| formula | space group | case | functional | remark | result | experiment |
|---|---|---|---|---|---|---|
| BaCaTiO4 | I4mm | - | DFT (PBEsol) | - | lowest optical phonon at the zone centre (negative if imaginary) -100.8 cm⁻¹; mean electronic relative permittivity 5.238; long-wavelength refractive index (mean over directions) 2.289; birefringence (extraordinary less ordinary index) -0.046 | - |
| ordered Cd0.25Mg0.75O | Pm | - | MACE-MPA-0 (machine-learned potential) | - | lowest optical phonon at the zone centre (negative if imaginary) 84.10 cm⁻¹ | - |
| KLiH2S2 | P-4m2 | at 8 GPa | DFT (PBEsol) | - | lowest optical phonon at the zone centre (negative if imaginary) -383.5 cm⁻¹ | - |
| α-Si3N4 | - | -1.5% biaxial strain in the (10-10) plane | DFT (PBEsol) | - | lowest optical phonon at the zone centre (negative if imaginary) 186.4 cm⁻¹; mean electronic relative permittivity 4.312 | unstrained Si3N4 (amorphous): electronic permittivity 4.2 |
| MoSiC2 | P63mc | - | PET-OMat-S (machine-learned potential) | - | lowest optical phonon at the zone centre (negative if imaginary) 75.23 cm⁻¹ | - |
| Ti2W3Cu | C2 | - | PET-OMAD-S (machine-learned potential) | - | lowest optical phonon at the zone centre (negative if imaginary) 35.06 cm⁻¹ | - |
| LaSO | Cmce | +1.5% uniaxial strain along [100], other dimensions held | DFT (PBEsol) | - | lowest optical phonon at the zone centre (negative if imaginary) 40.98 cm⁻¹ | - |
| CdZn5STe5 | P3m1 | - | SevenNet-l3i5 (machine-learned potential) | - | lowest optical phonon at the zone centre (negative if imaginary) 22.77 cm⁻¹ | - |
| ordered Hg0.5Zn0.5Se0.5Te0.5 | Pmm2 | - | PBE+D3(BJ) | - | lowest optical phonon at the zone centre (negative if imaginary) -55.53 cm⁻¹ | - |
| matlockite-type SrFBr | - | +3.6% shear strain between [001] and [110] | DFT (PBEsol) | - | lowest optical phonon at the zone centre (negative if imaginary) 89.66 cm⁻¹; mean electronic relative permittivity 3.330; long-wavelength refractive index (mean over directions) 1.825 | unstrained SrFBr (P4/nmm): refractive index 1.711 (powder, at 589 nm, along c, grain immersion in white light) |
| LuPdGe | P63mc | - | PET-MAD-S 1.6 (machine-learned potential) | - | lowest optical phonon at the zone centre (negative if imaginary) 86.23 cm⁻¹ | - |
| TiSiO4 | Cmmm | +1% biaxial strain in the (010) plane | PET-MAD-S 1.6 (machine-learned potential) | - | lowest optical phonon at the zone centre (negative if imaginary) 19.37 cm⁻¹ | - |
| tetragonal ZrO2 | - | - | PET-OMat-S (machine-learned potential) | - | lowest optical phonon at the zone centre (negative if imaginary) 92.12 cm⁻¹ | - |
| ZrMo3N4 | C2/m | - | PET-OMat-S (machine-learned potential) | - | lowest optical phonon at the zone centre (negative if imaginary) 55.69 cm⁻¹ | - |
| Cu2CdSiSe4 | I-4 | - | PET-MAD-S 1.6 (machine-learned potential) | - | lowest optical phonon at the zone centre (negative if imaginary) 48.01 cm⁻¹ | - |
| GdScO3 | Pmm2 | - | MACE-MPA-0 (machine-learned potential) | - | lowest optical phonon at the zone centre (negative if imaginary) -110.2 cm⁻¹ | - |
| ScPb2NbO6 | Amm2 | -2% biaxial strain in the (001) plane | DFT (PBEsol) | - | lowest optical phonon at the zone centre (negative if imaginary) 55.42 cm⁻¹; mean electronic relative permittivity 6.340; long-wavelength refractive index (mean over directions) 2.518 | - |
| wurtzite Si0.5Ge0.5 | - | -3.6% uniaxial strain along [0001], other dimensions held | Tersoff (force field) | - | lowest optical phonon at the zone centre (negative if imaginary) 118.4 cm⁻¹ | - |
| InAlSb2 | P3m1 | +5.4% shear strain between [11-20] and [0001] | PET-OMat-S (machine-learned potential) | - | lowest optical phonon at the zone centre (negative if imaginary) 37.05 cm⁻¹ | - |
| TiS | P-6m2 | +2% uniaxial strain along [0001] | r2SCAN meta-GGA | - | lowest optical phonon at the zone centre (negative if imaginary) 302.4 cm⁻¹ | - |
| C1b MnPtSb | - | - | SevenNet-0 (machine-learned potential) | - | lowest optical phonon at the zone centre (negative if imaginary) 147.5 cm⁻¹ | - |
| Te-I | - | -1% biaxial strain in the (0001) plane | PBE+D4 | - | lowest optical phonon at the zone centre (negative if imaginary) 80.12 cm⁻¹ | - |
| Sc2MnSiN4 | P-6m2 | - | PET-OMat-S (machine-learned potential) | - | lowest optical phonon at the zone centre (negative if imaginary) 79.98 cm⁻¹ | - |
| FeSe | - | nanosheet | DFT (PBEsol) | doubtful | lowest optical phonon at the zone centre (negative if imaginary) 148.0 cm⁻¹ | - |